Within DFT (r2SCAN), cubic SrZrO3 (space group Pm-3m) is found to have a calculated VBM–CBM gap of 3.93 eV.

sulvanite-type Cu$_3$Se$_4$Ta was studied in LDA+U, where its calculated VBM–CBM gap equals 1.75 eV. When it is measured, the band gap is 2.43 eV (powder, optical absorption).

the beryllium zinc cadmium telluride Be$_2$ZnCd$_3$Te$_6$ (space group P1) was studied in HSE06@PBE, where its calculated VBM–CBM gap equals 2.23 eV.

Ge$_7$Si (space group P3m1) was studied in hybrid DFT (HSE06), where its calculated VBM–CBM gap equals 0.62 eV.